Computed values

* orthorhombic Cu2CoO3 (Pmmn): PBE (remark: not the ground state) cell length a 3.780 Å, b lattice parameter 9.579 Å, c-axis lattice parameter 3.689 Å, density ρ 5.820 g cm⁻³, average nearest-neighbor distance ⟨dNN⟩ 1.940 Å, minimum atomic pair distance r_min 1.935 Å; vs experimental value: a = 3.98, b = 9.409, c = 3.198 Å (diffraction, on the paper's own axes)
* rhombohedral CoPd (R-3m): PBEsol cell length a 2.647 Å, c-axis lattice parameter 12.68 Å, density ρ 10.71 g cm⁻³, average nearest-neighbor distance ⟨dNN⟩ 2.608 Å, minimum atomic pair distance r_min 2.608 Å
* rhombohedral LiOs2CuO6 (R32), Ni_Cu, 1/4 substitution: PBE cell length a 5.142 Å, c-axis lattice parameter 13.53 Å, mean dopant–neighbour distance over the 3 closest atoms 1.999 Å, change in average atomic volume -0.509 %
* Mg3Cd5Se2Te6 (Cm), As substituting for Te (site 6 of 6), 1 in 18: LDA cell length a 7.652 Å, b lattice parameter 4.419 Å, c-axis lattice parameter 29.16 Å, mean dopant–neighbour distance over the 4 closest atoms 2.543 Å, change in average atomic volume -1.162 %
* monoclinic ordered Ta1.5Nb0.5O5 (Cm), N_O (site 4 of 8), doped with 5% nitrogen: PBE cell length a 7.774 Å, b lattice parameter 7.782 Å, c-axis lattice parameter 6.855 Å, mean dopant–neighbour distance over the 2 closest atoms 2.018 Å, change in average atomic volume 0.551 %
* hexagonal ordered W0.5Mo0.5Te2 (P-6m2), with -1.5% equibiaxial strain applied parallel to (0001): rev-vdW-DF2 cell length a 3.496 Å, c-axis lattice parameter 14.17 Å
* monoclinic Zn3Al2O6 (Cm): PBE cell length a 5.444 Å, b lattice parameter 3.142 Å, c-axis lattice parameter 14.11 Å, density ρ 4.804 g cm⁻³, average nearest-neighbor distance ⟨dNN⟩ 1.946 Å, mean interatomic distance between aluminum and its 5 nearest neighbouring atoms 1.948 Å
* monoclinic ordered Mg0.25Cd0.25Zn0.5O (Pm): PBEsol cell length a 5.321 Å, b lattice parameter 3.308 Å, c-axis lattice parameter 5.808 Å
* orthorhombic perovskite calcium manganese oxide: PBEsol (remark: not the ground state) cell length a 5.279 Å, b lattice parameter 7.402 Å, c-axis lattice parameter 5.217 Å, density ρ 4.660 g cm⁻³, average nearest-neighbor distance ⟨dNN⟩ 1.975 Å, minimum atomic pair distance r_min 1.892 Å; vs experimental value: a = 5.283, b = 7.467, c = 5.267 Å (orthorhombic perovskite, powder, Pnma setting, synchrotron XRD in diamond anvil cell, on the paper's own axes)
* orthorhombic ordered Ge0.75Si0.25O2 (Immm): r2SCAN cell length a 5.655 Å, b lattice parameter 6.154 Å, c-axis lattice parameter 6.171 Å
* CsTlBi2O4 (C2): PBE cell length a 7.894 Å, b lattice parameter 11.12 Å, c-axis lattice parameter 5.932 Å, density ρ 6.505 g cm⁻³, average nearest-neighbor distance ⟨dNN⟩ 2.300 Å, mean interatomic distance between cesium and its 4 nearest neighbouring atoms 3.012 Å
* LaB6 (Pm-3m), Ca substituting for La, 1 in 8: r2SCAN cell length a 4.150 Å, mean dopant–neighbour distance over the 24 closest atoms 3.045 Å, change in average atomic volume -0.145 %
* α-elemental tin (Fd-3m): r2SCAN cell length a 6.567 Å; vs experimental value: a = 6.489 Å (α, diamond, below 13 C)
* monoclinic Pt3S2Se4 (C2/m): PBE+D3(BJ) cell length a 11.55 Å, b lattice parameter 3.703 Å, c-axis lattice parameter 8.084 Å
* cubic TaRuSb (F-43m), Mo_Ta, 1/8 substitution: PBEsol cell length a 6.115 Å, mean dopant–neighbour distance over the 4 closest atoms 2.629 Å, change in average atomic volume -0.407 %
* tetragonal In7As6Sb (I-4m2), Sn_In (site 4 of 4), doped with 7.14% tin: r2SCAN cell length a 4.387 Å, c-axis lattice parameter 43.25 Å, mean dopant–neighbour distance over the 4 closest atoms 2.763 Å, change in average atomic volume 1.017 %
* monoclinic ordered InAs0.6Sb0.4 (Cm): PBE cell length a 14.91 Å, b lattice parameter 4.510 Å, c-axis lattice parameter 11.03 Å, interaxial angle β in the conventional cell 119.6 °
* A15 Mo3Os (Pm-3n), Ag substituting for Os, 1 in 8: r2SCAN cell length a 4.982 Å, mean dopant–neighbour distance over the 12 closest atoms 2.826 Å, change in average atomic volume 0.448 %
* Li4CuFeCl8 (C2/m): PBEsol cell length a 11.30 Å, b lattice parameter 4.946 Å, c-axis lattice parameter 10.35 Å
* HfMoN2 (P-6m2), C substituting for N, 1 in 18: PBEsol cell length a 2.929 Å, c-axis lattice parameter 5.777 Å, mean dopant–neighbour distance over the 6 closest atoms 2.227 Å, change in average atomic volume 0.229 %
* ilmenite-type MnGeO3 (R-3), Au substituting for Mn, 1 in 8: r2SCAN cell length a 5.029 Å, c-axis lattice parameter 14.47 Å, mean dopant–neighbour distance over the 6 closest atoms 2.373 Å, change in average atomic volume 1.206 %
* CuAu-I-type GaSb0.5As0.5, In_Ga, 1/16 substitution: PBE cell length a 4.250 Å, c-axis lattice parameter 6.022 Å, mean dopant–neighbour distance over the 4 closest atoms 2.735 Å, change in average atomic volume 1.357 %
* orthorhombic MoGeSi (Cmmm): PBE cell length a 4.640 Å, b lattice parameter 8.075 Å, c-axis lattice parameter 4.636 Å, density ρ 7.520 g cm⁻³, average nearest-neighbor distance ⟨dNN⟩ 2.641 Å, minimum atomic pair distance r_min 2.592 Å
* SiGe5C6 (P31m), Al substituting for Ge (site 2 of 3), 20% Al: r2SCAN cell length a 5.499 Å, c-axis lattice parameter 5.564 Å, mean dopant–neighbour distance over the 3 closest atoms 2.008 Å, change in average atomic volume 0.680 %